Calculated properties

crystal; case; theory; calculated bandgap [eV]; experiment
X2 phase yttrium orthosilicate; (010) plane strained biaxially by +1.5%; CAM-B3LYP; 9.59; unstrained Y2SiO5 (C2/c): optical gap 6.69 eV (8 K)